Sn3CdSSe3 (R3m) / vdW-DF2 (remark: doubtful: the cell's symmetry or starting geometry may have kept it from a lower structure) / theoretical direct gap Eg,dir: 0.898 eV
C2SiZr (Pmn21, no. 31) / DFT-PBEsol / frequency of the lowest Γ-point optical mode (negative values denote imaginary frequencies): 131.8 1/cm
lithium platinate (Li2PtO3) (C2/m, no. 12), uniaxial [100] strain of +2.25%, laterally clamped / DFT-r2SCAN (remark: without LO-TO splitting) / highest optical phonon frequency at Γ: 597 1/cm
NaAuC2 (C2/m) / AFQMC / cohesive energy: 4.714 eV/atom
MgY3C (Pm-3m), +3% uniaxial strain along [110] / DFT-r2SCAN (remark: without LO-TO splitting) / highest optical phonon frequency at Γ: 319 1/cm
Al3CuNi2 (P-3m1, no. 164) / DFT-r2SCAN / cell length a: 4.083 Å / c-axis lattice parameter: 5.017 Å / crystal density: 6.005 g/cm^3 / average nearest-neighbor distance: 2.479 Å
MgRh3V2 (P4/mmm, no. 123) / PET-OMat-S (machine-learned potential) / cell volume per atom: 14 Å³/atom
IrPtSi2 (Pmn21, no. 31) / DFT-r2SCAN / E_f: -0.8 eV/atom
Bi2Sb2S2TeSe3 (Cm) / r2SCAN+D3(BJ) / crystal density: 6.377 g/cm^3 / average nearest-neighbor distance: 2.776 Å / cell length a: 19.71 Å / unit cell dimension b: 4.079 Å / c-axis lattice parameter: 7.109 Å / conventional unit cell angle β: 96.70 deg
HfLaPd2 (P4/mmm, no. 123) / MACE-MPA-0 (machine-learned potential) / Hill shear modulus: 27.04 GPa / VRH Young's modulus: 72.55 GPa / C11: 113.4 GPa / C12: 68.93 GPa / C13: 50.12 GPa / C33: 121.9 GPa
As2Mg2Sr (I4/mmm, no. 139) / PET-MAD-S 1.6 (machine-learned potential) / cell volume per atom: 24 Å³/atom
Mo3Pt2W3 (R32, no. 155) / WC / E_f: -0.1 eV/atom
La2NbO8V (I-4m2, no. 119) / DFT-r2SCAN / crystal density: 4.801 g/cm^3 / average nearest-neighbor distance: 1.895 Å / cell length a: 7.522 Å / c-axis lattice parameter: 6.720 Å / mean nearest-neighbour (NN) distance of vanadium for a coordination number of 4: 1.720 Å / mean nearest-neighbour (NN) distance of niobium for a coordination number of 4: 1.845 Å
scandium tantalate (ScTaO4) (I-4m2, no. 119) / DFT-PBEsol / θD from the mean sound velocity: 428.0 K
AgAl4 (P-6m2, no. 187) / DFT-PBEsol / bulk resistivity at room temperature: 8 micro-ohm cm
AuBiMg (F-43m, no. 216), 3 GPa / DFT-HSE06 (remark: without LO-TO splitting) / highest optical phonon frequency at Γ: 183 1/cm
S4TiZr (P2/m, no. 10) / HSEsol / theoretical energy band gap: 0.9 eV
Bi2LuO4F (C2/m) / BEEF-vdW / E_f: -2.2 eV/atom
Mg2PbS3 (P-3m1) / DFT-PBEsol / theoretical direct gap Eg,dir: 1.804 eV
rock-salt SrO (Fm-3m), +0.5% uniaxial strain along [110] / DFT-PBEsol / cell volume per atom: 17 Å³/atom [observed: unstrained SrO (Fm-3m): volume 17.19 Å³/atom (298 K, diffraction)]
Ir5V (Cmmm, no. 65) / mBEEF / cell volume per atom: 13 Å³/atom
GaVO4 (I-4) / DFT-HSE06 / cell volume per atom: 21 Å³/atom
BiLi2Rb (Pmmn, no. 59) / DFT-PBEsol / θD from the mean sound velocity: 164.8 K
IrV8 (I4/mmm, no. 139) / DFT-HSE06 / cell volume per atom: 13 Å³/atom
AsGe2P2SbZn2 (P1, no. 1), under biaxial strain of +2.4% in the (001) plane, other dimensions fixed / DFT-PBEsol (remark: without LO-TO splitting) / highest optical phonon frequency at Γ: 339 1/cm
At6Cs2KRb3 (Cm, no. 8) / DFT-HSE06 / E_f: -1.8 eV/atom
P3SiZr2 (P-4m2, no. 115) / DFT-r2SCAN / cell volume per atom: 17 Å³/atom
B2CaO6Ti (R-3c, no. 167) / DFT-PBEsol / directionally averaged hole effective mass (harmonic mean): 2.004 m_e / Hill shear modulus: 50.58 GPa / VRH Young's modulus: 134.0 GPa / C11: 272.4 GPa / C12: 89.82 GPa
HgMgP4Si2 (I-4, no. 82) / PET-OMAD-S (machine-learned potential) / frequency of the lowest Γ-point optical mode (negative values denote imaginary frequencies): 64.84 1/cm / mean phonon thermal conductivity κph at a temperature of 300 K: 6.102 W m-1 K-1 / lattice contribution to the thermal conductivity normal to the c axis at 300 K: 6.403 W m-1 K-1 / c-axis lattice thermal conductivity at 300 K: 5.500 W m-1 K-1 / orientation-averaged phonon thermal conductivity at 300 K for isotopically pure material: 6.172 W m-1 K-1
GaGeKSe4 (I-4, no. 82) / DFT-r2SCAN / cell volume per atom: 30 Å³/atom
Mo5Ta3 (Im-3m, no. 229) / PET-OMat-S (machine-learned potential) (remark: without LO-TO splitting) / highest optical phonon frequency at Γ: 238 1/cm
Be3S5SeZn3 (P3m1, no. 156), +2% isotropic strain within the (0001) plane / DFT-HSE06 / theoretical direct gap Eg,dir: 3.455 eV